Au2CuSn (space group C2/m), at 0.5 GPa by PET-OMAD-S (machine-learned potential) -> mean atomic volume 17.3 Å³/atom
Mg2Zn3O5 (space group Imm2), +1% uniaxial deformation along [100] by PBE+D3(BJ) -> electron effective mass 0.25 m_0
CoAgAl (space group P3m1), biaxial ε∥ = +2.4%, (0001) plane by r2SCAN meta-GGA -> calculated band gap Eg 0.00 eV
Bi4SeTe5 (space group Cm), at 4 GPa by vdW-DF2 -> near-Fermi-level density of states (DOS, window half-width ≈ 0.2 eV) 0.110 states/eV per atom
Ba3Sn2TiO9 (space group P4/mmm) by MACE-MPA-0 (machine-learned potential) (remark: without LO-TO splitting) -> ω_max(Γ) 649 cm^-1
LaIr3Pb2 (space group P6/mmm) by GGA-PBEsol -> mean atomic volume 20.8 Å³/atom
ScPb2NbO6 (space group Pmm2), (010) in-plane biaxial strain of -3%, no out-of-plane cell relaxation by GGA-PBEsol -> calculated band gap Eg 2.26 eV; vs lab value: unstrained ScPb2NbO6 (alloy, Pm-3m): band gap 3.2 eV (optical absorption edge)
Co6TiSiGe5 (space group P6mm) by GGA-PBE -> total magnetic moment per atom 0.00 μ_B/atom
karrooite (MgTi2O5) (space group Cmcm), biaxial ε∥ = -2%, (100) plane by PET-OMAD-S (machine-learned potential) -> mean atomic volume 11.0 Å³/atom; vs lab value: unstrained MgTi2O5 (Cmcm): volume 11.37 Å³/atom (diffraction)
Hf3W3Al2C4 (space group P-3m1) by PET-OMat-S (machine-learned potential) -> mean atomic volume 13.7 Å³/atom
InGa4AlN6 (space group Cm), +2% uniaxial deformation along [100] by DFT-LDA -> mean atomic volume 11.7 Å³/atom
Nb2O5 (space group Cmmm) by GGA-PBE -> enthalpy of formation -2.69 eV/atom; vs lab value: Nb2O5 (phase not stated): formation enthalpy -1905.8 kJ/mol
MgCdZnSe3 (space group P3m1) by GGA-PBE -> enthalpy of formation -0.84 eV/atom
beta′-TaRu, +3.6% uniaxial deformation along [100], cell otherwise fixed by PET-OMAD-S (machine-learned potential) -> E_strained − E_unstrained 21.09 meV per atom, uniaxial tensile stress (negative in compression) 11.61 GPa
ScAl3N4 (space group Cm), Cm order with 46% unlike pairs by r2SCANh (remark: doubtful: it includes the strain energy of another functional's geometry) -> total energy with respect to the Cm configuration with 42% unlike-atom pairs -13.99 meV per atom
HfSiC2 (space group P6_3mc) by GGA-PBEsol -> unit cell dimension a 3.346 Å, unit-cell parameter c 10.71 Å, crystal density 7.375 g/cc, mean distance to the closest neighbouring atom 1.945 Å
NaCuS (space group P4/nmm), (001) in-plane biaxial strain of +3%, no out-of-plane cell relaxation by GGA-PBEsol -> mean distance to the closest neighbouring atom 2.599 Å, shortest S nearest-neighbour distance 2.429 Å, largest S–ligand distance in the first coordination shell 2.429 Å
InGa3N4 (space group Pc) by PET-OMat-S (machine-learned potential) -> mean atomic volume 12.7 Å³/atom
LiMgAs (space group Pnma) by PET-OMAD-S (machine-learned potential) -> enthalpy of formation -0.73 eV/atom
InGa2AlO6 (space group Cm), +2% uniaxial deformation along [001] by MACE-MPA-0 (machine-learned potential) -> E_strained − E_unstrained 2.991 meV per atom, uniaxial tensile stress (negative in compression) 4.169 GPa
MgSe (space group F-43m), lattice fixed to that of MgS by HSE06@PBE -> calculated minimum direct band gap 4.183 eV; vs lab value: unstrained MgSe (zincblende, F-43m): band gap 4.0 eV
ZnO (space group F-43m), biaxial ε∥ = -1.5%, (111) plane by r2SCAN meta-GGA (remark: doubtful) -> lowest zone-center optical phonon frequency (negative if imaginary) 406.5 cm^-1
3R-WS2 (space group R3m), +2% uniaxial deformation along [0001] by PBE+D3(BJ) -> electron effective mass 0.53 m_0
cubic SrTiO3 (space group Pm-3m), -0.8% biaxial strain in the (001) plane by DFT-LDA -> calculated minimum direct band gap 2.131 eV; vs lab value: unstrained SrTiO3 (perovskite, Pm-3m): smallest direct gap 3.75 eV (ellipsometry)
Sb3Ga3P2As4 (space group Cm) by PET-OMat-S (machine-learned potential) -> arithmetic mean of the Voigt and Reuss shear moduli 27.74 GPa, Young's modulus (Voigt–Reuss–Hill average) 69.54 GPa, Voigt-Reuss-Hill Poisson ratio ν_VRH 0.253, polycrystalline longitudinal sound velocity 4.028 km s⁻¹, polycrystalline transverse sound velocity 2.316 km s⁻¹, elastic-constant Debye temperature TD 261.7 K
PtAu2CoSi4 (space group Pm) by GGA-PBEsol -> mean atomic volume 14.9 Å³/atom
Ga3AlAsSb3 (space group P3m1), (10-10) in-plane biaxial strain of +2%, no out-of-plane cell relaxation by GGA-PBE -> near-Fermi-level density of states (DOS, window half-width ≈ 0.2 eV) 0.041 states/eV per atom, E_strained − E_unstrained 7.812 meV per atom, mean in-plane normal stress in the tension-positive convention 2.185 GPa
Mo6PtAl (space group Pm-3) by MACE-MPA-0 (machine-learned potential) (remark: without LO-TO splitting) -> ω_max(Γ) 299 cm^-1
altaite (PbTe) by GGA-PBE -> arithmetic mean of the Voigt and Reuss shear moduli 24.05 GPa, Young's modulus (Voigt–Reuss–Hill average) 59.75 GPa, elastic stiffness constant C11 104.5 GPa, elastic stiffness constant C12 5.65 GPa, elastic stiffness constant C44 14.17 GPa; vs lab value: shear modulus 21.1 GPa (rock salt, ultrasonic sound velocity), Young's modulus 54.1 GPa (rock salt, ultrasonic sound velocity), C11 107 GPa (rocksalt), C12 7.7 GPa (300 K), C44 13.22 GPa (single crystal, 300 K)
YAlO3 (space group I4/mcm) by PBEsol+D3(BJ)-ATM -> lowest zone-center optical phonon frequency (negative if imaginary) -167.2 cm^-1
ZrNb3Si4 (space group Pm) by PET-OMat-S (machine-learned potential) (remark: without LO-TO splitting) -> ω_max(Γ) 433 cm^-1
cubic GeS (space group Fm-3m) by r2SCAN meta-GGA -> polycrystalline longitudinal sound velocity 5.608 km s⁻¹, polycrystalline transverse sound velocity 3.475 km s⁻¹, elastic-constant Debye temperature TD 423.5 K